Simulation summary

YbTe [Fm-3m]
functional: PBE+D3
mean atomic volume: 30 Å³/atom
measured: volume 32.25 Å³/atom (diffraction)

Rb3Nb2AsSe11 [Cc, no. 9], geometry optimized at the r²SCAN+rVV10 level
functional: G₀W₀@PBE
calculated E_gap: 2.1 eV

EuBiW2O9 [Pnma, no. 62]
functional: optB88-vdW
μ_spin(Eu): 5.98 μ_B

forsterite (dimagnesium silicate), with r2SCAN cell and atomic positions
functional: an optimally tuned hybrid
calculated direct gap E_g^dir: 8.65 eV
measured: optical gap 8.4 eV (optical absorption and reflectivity)

gillespite I (BaFeSi4O10)
functional: BEEF-vdW
compression modulus: 80 GPa
measured: bulk modulus 62 GPa (gillespite I (tetragonal), single crystal, isothermal, static compression)

CsInCl3 [I4/m, no. 87]
functional: HSEsol
mean atomic volume: 31 Å³/atom

skutterudite CeFe4P12
functional: rVV10
elastic constant C33: 321 GPa
elastic constant C44: 120 GPa
elastic constant C66: 120 GPa

monoclinic TlGaSe2 [C2/c]
functional: OFR2
calculated direct gap E_g^dir: 1.42 eV